First-principles data

Within DFT (PBEsol), hcp Mg (space group P63/mmc) (-3.6% biaxial strain in the (11-20) plane) is found to have a lattice parameter along the a axis of 3.116 Å, a cell parameter along the c axis of 4.985 Å, a D_calc of 1.858 g/cc, a mean nearest-neighbour (NN) spacing of 3.085 Å, a minimum distance from Mg to its nearest neighbors of 3.085 Å and a maximum first-shell bond length around magnesium of 3.294 Å. Experiment gives unstrained Mg (HCP, P63/mmc) a density of 1.74 g/cm³ (298 K). Experiment gives unstrained Mg (hcp, P63/mmc) a = 3.209, c = 5.211 Å (298 K).
Within DFT (PBE), AlCu (space group No. 123) (ε_biax = -2% in the (110) plane) (remark: without LO-TO splitting) is found to have a top zone-centre optical mode of 266 cm⁻¹.
Within DFT (PBE), KLaRu2O6 (space group Amm2) (+1.5% biaxial strain in the (001) plane) is found to have a calculated electronic band gap of 0.00 eV.
Within hybrid DFT (HSE06), Sc2GaN3 (space group No. 164) is found to have a calculated minimum direct band gap of 3.229 eV.
KScAu2Al2 (space group No. 8) was studied in PET-OMat-S (machine-learned potential), where its volume per atom equals 22.3 Å^3/atom.
Within PW91, ordered In0.5Al0.5N (space group No. 156) (remark: doubtful: it includes the strain energy of another functional's geometry) is found to have a formation enthalpy of -0.58 eV per atom.
Within WC, Hf3NbO8 (space group No. 38) (ε_biax = +0.75% in the (001) plane) (remark: doubtful) is found to have a density of states N(E) averaged over approximately EF ± 0.4 eV of 0.311 states/eV per atom.
Within rev-vdW-DF2, GeSi2C2 (space group No. 160) (at p = 4.5 GPa) is found to have a density of states N(E) averaged over approximately EF ± 0.2 eV of 0.208 states/eV per atom.
Within DFT (PBE), BiIn2GaSe6 (space group No. 146) (applied [11-20]–[0001] shear of +1.8%) is found to have a mean nearest-neighbour (NN) spacing of 2.687 Å, a minimum distance from Se to its nearest neighbors of 2.627 Å and a maximum first-shell bond length around selenium of 3.038 Å.
ordered Sn0.2Si0.8C (space group No. 156) was studied in DFT (PBEsol), where its lattice parameter along the a axis equals 3.175 Å, its cell parameter along the c axis equals 13.06 Å, its D_calc equals 4.239 g/cc and its mean nearest-neighbour (NN) spacing equals 1.901 Å.
Within vdW-DF-cx, ordered InP0.75As0.25 (space group No. 25) is found to have a hole effective mass (harmonic mean over directions) of 0.080 mₑ.
Within PET-OMat-S (machine-learned potential), InGaAlSb3 (space group No. 44) ((100)-plane biaxial strain: +2%, cell clamped out of plane) is found to have a strain energy of 7.861 meV per atom and an avg. in-plane stress (+ = tension) of 1.863 GPa.
Within DFT (PBEsol), Cu2NiSn (space group F-43m) is found to have a formation enthalpy of -0.08 eV per atom. Experiment gives Cu2NiSn (alloy, Fm-3m) a formation enthalpy of -56.39 kJ/mol (298 K, tin solution drop calorimetry).
ZrTi3TaN5 (space group No. 107) was studied in MACE-MPA-0 (machine-learned potential), where its volume per atom equals 10.5 Å^3/atom.
GaSbO4 (space group No. 152) was studied in SevenNet-l3i5 (machine-learned potential), where its formation enthalpy equals -1.39 eV per atom.
NiAs-type BaO was studied in DFT (r2SCAN), where its lowest zone-center optical phonon frequency (negative if imaginary) equals 79.13 cm⁻¹, its ⟨ε∞⟩ equals 4.178, its n∞ (orientational average) equals 2.044 and its signed birefringence (nε − nω) equals 0.046. Measurements on BaO (Fm-3m) find an electronic permittivity of 3.9 (square of refractive index) and a refractive index of 1.883 (long-wavelength limit, n infinity).
brannerite-type MnV2O6 (space group No. 12) (ε_biax = -3% in the (010) plane) was studied in PET-OMat-S (machine-learned potential), where its strain energy equals 8.782 meV per atom and its avg. in-plane stress (+ = tension) equals -4.558 GPa.
Within TPSS, YAlO3 (space group No. 140) is found to have an electron effective mass of 0.61 mₑ.
Within DFT (PBEsol), a sheet of TiS2 (remark: doubtful) is found to have a lowest zone-center optical phonon frequency (negative if imaginary) of 180.8 cm⁻¹.
ordered Sc0.5Al0.5N (space group No. 160) was studied in rev-vdW-DF2, where its calculated minimum direct band gap equals 3.169 eV.
HfSnSi2O8 (space group No. 119) was studied in hybrid DFT (HSE06), where its calculated electronic band gap equals 4.63 eV.
Within HSE06+D3(BJ), InAlS3 (space group P63/mmc) is found to have a calculated minimum direct band gap of 1.996 eV.
Cd3Hg2Zn2Te7 (space group R3m) (+0.75% biaxial strain in the (0001) plane) was studied in CHGNet 0.3.0 (machine-learned potential), where its volume per atom equals 34.6 Å^3/atom.
alpha-cristobalite-like CO2 was studied in DFT (PBE), where its bulk elastic modulus equals 127 GPa. In experiments on CO2 (Pa-3), the bulk modulus is 8 GPa (from measured speeds of sound).
Within rSCAN, CeNi4Pb (space group Cmmm) (remark: doubtful: it includes the strain energy of another functional's geometry) is found to have a formation enthalpy of -0.18 eV per atom.
BaSrHfTiO6 (space group No. 129) (ε_biax = -2.25% in the (001) plane) was studied in hybrid DFT (HSE06), where its calculated electronic band gap equals 3.36 eV.
NbCoPb (space group No. 216) (ε_biax = +4.5% in the (110) plane) was studied in DFT (PBEsol), where its volume per atom equals 18.6 Å^3/atom.
TaNb2 (space group No. 69) (ε_biax = -2.4% in the (001) plane) was studied in DFT (PBE), where its lattice parameter along the a axis equals 3.231 Å, its b-axis lattice constant equals 4.585 Å, its cell parameter along the c axis equals 14.49 Å, its D_calc equals 11.34 g/cc, its mean nearest-neighbour (NN) spacing equals 2.805 Å and its minimum distance from Nb to its nearest neighbors equals 2.805 Å.
Within PW91, FeO (space group Fm-3m) (+1% biaxial strain in the (001) plane, other dimensions held) is found to have a net magnetic moment μ of 2.00 μB per atom.
Within DFT (PBE), Li2FeTe2 (space group P-4m2) (-1% biaxial strain in the (001) plane) (remark: not the ground state) is found to have an electron spin polarization in an energy window around EF of -95.96 %, a largest on-site spin moment of 3.318 μB, a strain energy of 0.731 meV per atom and an avg. in-plane stress (+ = tension) of -0.439 GPa.
Within EAM (force field), Ni7Au (space group No. 123) is found to have a modulus of rigidity (Hill average) of 67.48 GPa, a polycrystalline Young's modulus (Hill) of 178.4 GPa, an elastic constant C11 of 274.0 GPa, an elastic constant C12 of 84.63 GPa, an elastic constant C13 of 141.5 GPa and an elastic constant C33 of 217.1 GPa.
Within DFT (PBEsol), SrCoNO2 (space group No. 123) is found to have a formation enthalpy of -1.12 eV per atom.